DFT (LDA) run on BN in P-6m2, hexagonal, neutral vacant N site (Va(N)) (site 1 of 2), cell size N_atoms = 48 (remark: doubtful: the moment doesn't fit the electron count, so bands are partly filled on this k-mesh) finished: M_tot per cell = 0.778 Bohr magnetons, maximum site-projected spin moment = 0.136 Bohr magnetons
DFT (LDA) run on B2 AuMg(110) surface, 11.5 Å thick layer finished: surface energy per unit area = 1.3 J/m^2
DFT-HSE06 run on 1T-HfS2 in P-3m1, sheet, 2 layers finished: E_vac − E_CBM = 4.9 eV
PBEsol+SOC run on In(0001) surface in P6_3/mmc, hexagonal, 13.6 Å thick layer finished: electron work function = 4.0 eV [expt.: In (phase not stated): work function = 4.12 eV (polycrystal or average over low-index faces)]
DFT-PBEsol run on pyrite-type PdSb2(001) surface, 9.7 Å thick layer (remark: doubtful: the cells may differ in a second way, such as a distortion that only some of them made, so their differences needn't come from the stated change) finished: surface energy per unit area = 0.7 J/m^2
vdW-DF-cx run on ZrHfCN in R3m, rhombohedral, Ti at the Zr position (Ti(Zr)), 1-in-7 replacement finished: DOS within ~0.4 eV of E_F = 0.252 states/eV per atom
DFT-r2SCAN run on Al12CuRu in Amm2, orthorhombic, Cd at the Al position (Cd(Al)) (next to 9 Al and 2 Ru), 1-in-48 replacement finished: ΔE_sub = 0.6 eV
MACE-MPA-0+D3(BJ) (machine-learned potential) run on ZnMg2HgS2Te2 in P1, triclinic finished: ΔH_mix relative to HgZn3S2Te2 (Cm) and HgMg3S2Te2 (Cm) = 29.48 meV/atom
PBE+D3(BJ) run on GaIn2S4 in P3m1, trigonal, sheet, 1-layer slab finished: calculated electronic band gap = 0.0 eV
HSE06@PBE run on SnO in Pmn2_1, orthorhombic, sheet, thickness of 2 layers finished: calculated electronic band gap = 2.8 eV [expt.: SnO (P4/nmm): optical gap = 4.2 eV (nanostructure, 1 layer, electron energy-loss onset)]
HSE06@PBE run on GaLiSe2(110) surface in I-42d, tetragonal, 4.2 Å thick layer finished: ionization energy = 6.7 eV
r2SCAN+rVV10 run on AlTaTi2C2 in P6_3/mmc, hexagonal finished: DOS within ~0.4 eV of E_F = 0.329 states/eV per atom
DFT-PBE run on NbTaCN(11-20) surface in R3m, rhombohedral, 7.9 Å thick layer finished: electron work function = 3.9 eV
HSE06@PBE run on Pb2SSe in P3m1, (11-20) surface, 7.6 Å film finished: calculated electronic band gap = 2.1 eV [expt.: bulk PbS0.5Se0.5 (alloy, Fm-3m): band gap = 0.33 eV (300 K)]
DFT-PBEsol run on CoAgAl2 in P4/mmm, (110) surface, 6.0 Å film finished: DOS within ~0.2 eV of E_F = 0.714 states/eV per atom, spin polarisation in the vicinity of the Fermi level = -21.77 %, maximum site-projected spin moment = 0.391 Bohr magnetons
DFT-PBE run on TeS3 in Im-3m, cubic finished: DOS within ~0.4 eV of E_F = 0.626 states/eV per atom
optB86b-vdW run on Mo2SSe3 in P21/m, sheet, 1 layer (remark: doubtful) finished: ionization energy = 5.4 eV
DFT-PBEsol run on CuPt-ordered AlGaAs2(11-20) surface in R3m, rhombohedral, 6.0 Å thick layer finished: E_vac − E_CBM = 5.0 eV
r2SCAN+D3(BJ)-ATM run on ZnSiN2 in P3m1, trigonal finished: elastic stiffness constant C44 = 78.38 GPa
DFT-PBEsol run on Cs4SnPb3Br12 in Im-3m (remark: doubtful: the cell and its end members may not have kept one structure) finished: ΔH_mix relative to CsPbBr3 (Pm-3m) and CsSnBr3 (Pm-3m) = 0.867 meV/atom
DFT-PBE run on L10 FeNi(110) surface in P4/mmm, tetragonal, 5.3 Å thick layer finished: DOS within ~0.2 eV of E_F = 1.013 states/eV per atom, spin polarisation in the vicinity of the Fermi level = -67.57 %, maximum site-projected spin moment = 2.938 Bohr magnetons
PBE+D3(BJ) run on zinc-blende AlP(110) surface in F-43m, cubic, 13.5 Å thick layer (remark: doubtful: it includes the strain energy of another functional's geometry) finished: surface energy per unit area = 1.2 J/m^2
MACE-MPA-0 (machine-learned potential) run on CdZn2Mg3O6 in Pm, monoclinic finished: transverse acoustic velocity v_T in polycrystalline form = 2.918 km/s, Debye temperature from elastic wave velocities = 415.2 K
DFT (LDA) run on Pd2GeSi in Pmn21, (100) surface, 5.2 Å film (remark: doubtful: it includes the strain energy of another functional's geometry) finished: surface energy per unit area = 1.4 J/m^2